DFT results

DFT-LDA run on NbCoSi (No. 216) finished: V/N = 14 A^3/atom
r²SCAN+D4 run on Li4AgCl5 (No. 160), -2% uniaxial strain along [1-100] finished: V/N = 21 A^3/atom
GGA-PBEsol run on PbSiGe2 (No. 25) finished: V/N = 26 A^3/atom
HSE run on FeB2 (No. 59) finished: V/N = 7 A^3/atom [experimental value: FeB2 (P6/mmm): volume = 8.12 Å³/atom (diffraction)]
PBEsol+D3(BJ) run on MgZnO2 (No. 123) finished: V/N = 9 A^3/atom
BEEF-vdW run on Sn2PbSi (No. 156), at 1.5 GPa finished: V/N = 33 A^3/atom
r²SCAN run on CdHfO3 (No. 63) finished: V/N = 12 A^3/atom
AM05 run on Sc2Te3 (R-3c) finished: V/N = 30 A^3/atom [experimental value: Sc2Te3 (Fddd): volume = 29.41 Å³/atom (298 K, diffraction)]